Computed values

[DFT-r2SCAN] karrooite (MgO5Ti2) in Cmcm: formation energy = -3.2 eV/atom; vs measured: formation enthalpy -2509 kJ/mol (298 K, NIST-JANAF thermochemical tables)
[r²SCAN+rVV10] AgBi5Te2 in P-3m1: formation energy = -0.1 eV/atom